## tetragonal CuGa2AsTe2 (I-4m2)
HSE06 results
calculated least direct gap: 0.94 eV

## kesterite Ag2ZnSnTe4
HSE06 results
calculated least direct gap: 0.88 eV

## tetragonal CaLaAlO4 (I4mm)
HSE06 results
calculated least direct gap: 4.97 eV
density: 5.33 g/cm³
energy above competing phases: 25 meV/atom

## tetragonal LiHgAsO4 (I-4)
HSE06 results
calculated least direct gap: 3.76 eV
calculated band gap with spin-orbit coupling: 3.31 eV

## tetragonal TlInTe2 (I4/mcm)
HSE06 results
calculated least direct gap: 1.08 eV

## tetragonal Ba3Zr2S7 (I4/mmm)
HSE06 results
calculated least direct gap: 1.57 eV
measured: Ba3Zr2S7 (P42/mnm): band gap 1.28 eV (single crystal, 295 K, photoluminescence peak)

## cubic Gd2CdSe4 (Fd-3m)
r2SCAN results
calculated least direct gap: 1.07 eV

## tetragonal AgIn3Sb2Te2 (P-4m2)
HSE06 results
calculated least direct gap: 0.39 eV

## Cs2K5O2Br3 (I4/mmm)
HSE06 results
calculated least direct gap: 2.41 eV

## orthorhombic Al2Te2Se (Imm2)
HSE06 results
calculated least direct gap: 2.79 eV
calculated band gap with spin-orbit coupling: 2.70 eV

## monoclinic HfSe2S (P21/m)
HSE06 results
calculated least direct gap: 1.02 eV

## tetragonal Tl2MnSnTe4 (I-42m)
HSE06 results
calculated least direct gap: 0.94 eV
calculated band gap with spin-orbit coupling: 0.78 eV

## tetragonal ordered BeSe0.5S0.5 (P-4m2)
HSE06 results
calculated least direct gap: 3.63 eV
calculated band gap with spin-orbit coupling: 3.29 eV

## HfVF6 (Fm-3m)
HSE06 results
calculated least direct gap: 4.08 eV

## orthorhombic BaLu2O4 (Pnma)
HSE06 results
calculated least direct gap: 4.69 eV

## Ca2Ge (Pnma)
HSE06 results
calculated least direct gap: 0.74 eV

## monoclinic Ba8Bi4O17 (Cm)
r²SCAN+rVV10 results
calculated least direct gap: 1.27 eV

## tetragonal Mg2CdZnS4 (I-42m)
HSE06 results
calculated least direct gap: 3.50 eV
calculated band gap with spin-orbit coupling: 3.48 eV

## CuMnTeO6 (Pc)
r²SCAN+U results
calculated least direct gap: 0.79 eV

## In2AlPS3 (Cm)
HSE06 results
calculated least direct gap: 2.03 eV
calculated band gap with spin-orbit coupling: 1.84 eV

## Sr2(CN2)Br2 (C2/m)
HSE06 results
calculated least direct gap: 5.68 eV

## orthorhombic tantalum oxide phosphate (Pnma), ISPIN = 1
r²SCAN+U+rVV10 results
calculated least direct gap: 3.57 eV

## orthorhombic Ca2PF (Pmmn)
HSE06 results
calculated least direct gap: 1.90 eV

## tetragonal Cs3YF6 (I4/mmm)
HSE06 results
calculated least direct gap: 7.32 eV
calculated band gap with spin-orbit coupling: 7.25 eV

## Ag2GeTeO6 (R3)
HSE06 results
calculated least direct gap: 2.02 eV
calculated band gap with spin-orbit coupling: 1.97 eV

## K2SbF5 (Cmcm)
HSE06 results
calculated least direct gap: 6.23 eV

## triclinic Ag2F5 (P-1)
HSE06 results
calculated least direct gap: 1.95 eV
density: 4.69 g/cm³
energy above competing phases: -1 meV/atom

## HfVI6 (P-31m)
r²SCAN+U results
calculated least direct gap: 2.06 eV

## orthorhombic MnFeSiO4 (Pnma)
r²SCAN+U results
calculated least direct gap: 2.66 eV

## melilite-type Sr2MnSi2O7
HSE06 results
calculated least direct gap: 4.32 eV

## rhombohedral Cd3In2S6 (R3)
HSE06 results
calculated least direct gap: 2.28 eV

## half-Heusler ZrPdSn
HSE06 results
calculated least direct gap: 1.46 eV
density: 8.25 g/cm³
energy above competing phases: -136 meV/atom
measured: density 8.32 g/cm³ (AgAsMg type, powder, X-ray density)